Computed values

compound  space group  system  method  remark  result  measured
BaHfAs2  R-3m  -  DFT (PBEsol)  without LO-TO splitting  highest optical phonon frequency at Γ 195 cm-1  -
LaScAs  P4/nmm  -  DFT (r2SCAN)  -  average volume per atom 25.0 Å3/atom  -
YNi4Sn  Cmmm  on the lattice of YNi4Ge  MACE-MPA-0 (machine-learned potential)  -  lowest optical-branch frequency at the BZ center (negative for an imaginary mode) 62.61 cm-1  -
GaAl4As5  I-4  -  DFT (r2SCAN)  doubtful  effective mass of electrons 0.32 m_e  -
CaZn2Al2  P4/nmm  -  PET-OMat-S (machine-learned potential)  -  lowest optical-branch frequency at the BZ center (negative for an imaginary mode) 66.16 cm-1  -
BaMg2N2  P-3m1  at 6 GPa  DFT (r2SCAN)  without LO-TO splitting  highest optical phonon frequency at Γ 528 cm-1  -
LaZn4  I4/mmm  -  PET-OMat-S (machine-learned potential)  -  formation energy -0.30 eV per atom  LaZn4 (Cmcm): formation enthalpy = -162 kJ/mol, or -0.336 eV per atom (give or take 0.031, at 298 K, by solution calorimetry in tin)
Hg4SSeTe2  R3m  -  rMS-RPBEl  doubtful: it includes the strain energy of another functional's geometry  formation energy -0.14 eV per atom  -